Computed values

r²SCAN+rVV10+SOC gives Sb2S2Se (R-3m) a computed band gap Eg of 0.52 eV. When Sb2S2Se (alloy, Pnma) is measured, the band gap is 1.42 eV (film, optical transmission).
r²SCAN+rVV10 gives CoNiAgIr (#25) a DOS within ~0.2 eV of EF of 0.995 states/eV per atom, a Fermi-surface average of vF of 2.667 10⁵ m/s, a spin polarization ratio near the Fermi energy of -56.48 % and a largest single-site spin moment (m_max) of 2.136 Bohr magnetons.
SevenNet-0 (machine-learned potential) predicts that In6P4SbAs (Cm) (-1.5% biaxial strain in the (010) plane) has a lowest zone-center optical phonon frequency (negative if imaginary) of 38.67 cm⁻¹.
DFT (LDA) gives Cu3Sn (P63/mmc) a volume per atom of 13.6 Å^3/atom. In experiments on Cu3Sn (Cmcm), the volume is 14.29 Å³/atom (293 K, diffraction).
r²SCAN+D3(BJ) gives KAlTe2 (I4/mcm) a formation energy per atom of -0.96 eV/atom.
DFT (LDA) predicts that ordered Rb0.5K0.5ZnP (#164) has a lowest zone-center optical phonon frequency (negative if imaginary) of 63.13 cm⁻¹.
LAK gives CaScSb (#139) a computed band gap Eg of 0.00 eV.
PET-MAD-S 1.6 (machine-learned potential) predicts that BaPdInGa (R3m) has a C44 of 21.13 GPa, a ν_VRH of 0.322, a longitudinal wave speed cL in a polycrystal of 3.505 km/s, a polycrystalline shear wave velocity of 1.794 km/s and a Debye characteristic temperature from elastic data of 199.8 K.
DFT-PBEsol gives IrAl6Si2 (#189) a lowest zone-center optical phonon frequency (negative if imaginary) of 116.4 cm⁻¹, a basal-plane resistivity due to electron-phonon scattering at room temperature of 18.26 μΩ cm, a phonon-limited electrical resistivity ρc at room temperature of 8.228 μΩ cm, a λe-ph of 0.313 and an electronic MFP λe (T = 300 K) of 14.18 nm.
AM05 gives HfTi2Fe3Al6 (#44) a volume per atom of 13.6 Å^3/atom.
r²SCAN-L predicts that Fe7Al2 (#164) has a net spin moment of 1.77 μ_B/atom.
PET-OMat-S+D3(BJ) (machine-learned potential) gives zircon-type HfSiO4 a volume per atom of 10.8 Å^3/atom. In experiments on it, the volume is 10.73 Å³/atom (diffraction).